Computed values

## KZnLaH₆ in P3m1
PET-MAD-S 1.6 (machine-learned potential) results
volume: 11 Å³ per atom

## Sc₂InAlO₆ in R3, ordered, space group R3, 23% unlike pairs
LDA results
volume: 11 Å³ per atom

## ordered Sn₀.₅Ge₀.₅ in P3m1
PET-OMat-S (machine-learned potential) results
volume: 30 Å³ per atom

## LiPtGa₂ in Fm3̄m
PBE results
volume: 15 Å³ per atom
experiment: volume 13.87 Å³/atom (diffraction)

## InGeSbTe₄ in I4̄m2, P = 8 GPa
r2SCAN results
volume: 27 Å³ per atom

## Mg₂CdZnTe₄ in P3m1, ordered, space group P3m1, 10% unlike pairs
SevenNet-0 (machine-learned potential) results
volume: 34 Å³ per atom

## Pb2SSe in P4/mmm, +2% uniaxial strain along [001]
PBEsol results
volume: 28 Å³ per atom

## Cu₂Ti₃TeP₆O₂₄ in R3, -1.5% (0001) biaxial strain
r2SCAN results
volume: 13 Å³ per atom

## IrNi3Si2 in P-3m1
SevenNet-0 (machine-learned potential) results
volume: 12 Å³ per atom

## PbSn3S4 in R-3m, at 3 GPa
LDA results
volume: 23 Å³ per atom

## K₂PbIF₆ in Fm3̄m
PBEsol results
volume: 23 Å³ per atom

## Ge3Si in P-4m2
PBE results
volume: 23 Å³ per atom

## La₂FeCoSi₂ in P4̄m2, -2.25% (001) biaxial strain
PBEsol results
volume: 19 Å³ per atom

## anti-NiAs-type niobium mononitride
r2SCAN results
volume: 11 Å³ per atom
experiment: volume 10.55 Å³/atom (diffraction)

## ordered AlSe₀.₂₅S₀.₇₅ in Pm
r2SCAN results
volume: 24 Å³ per atom

## L10 ZnPd in P4/mmm
WC results
volume: 14 Å³ per atom
experiment: volume 14.06 Å³/atom (diffraction)